Calculated properties

| formula | symmetry | case | functional | volume per atom [Å3/atom] | lab value |
|---|---|---|---|---|---|
| cubic F6TiZn | No. 225 | 8 GPa | PET-MAD-S 1.6 (machine-learned potential) | 14 | - |
| triclinic AlGaIn2Se4 | No. 1 | - | GGA-PBEsol | 26 | - |
| paratellurite (O2Te) | - | uniaxial [001] strain of +2% | GGA-PBEsol | 15 | unstrained O2Te (P41212): volume = 14.70 Å³/atom (diffraction) |
| triclinic C12H24N2S2 | No. 2 | 1.5 GPa | r²SCAN+D3(BJ) | 8 | - |
| CaCuAsF | P4/nmm | - | r²SCAN+D3(BJ) | 16 | - |
| triclinic AlGaInSb3 | No. 1 | P1 ordering | SevenNet-0 (machine-learned potential) | 28 | - |
| orthorhombic GaLiSe2 | No. 72 | - | r²SCAN+D3(BJ) | 22 | GaLiSe2 (Pna21): volume = 22.98 Å³/atom (diffraction) |
| tetragonal CuNb2O6 | No. 136 | - | GGA-PBEsol | 11 | CuNb2O6 (Pbcn): volume = 11.26 Å³/atom (diffraction) |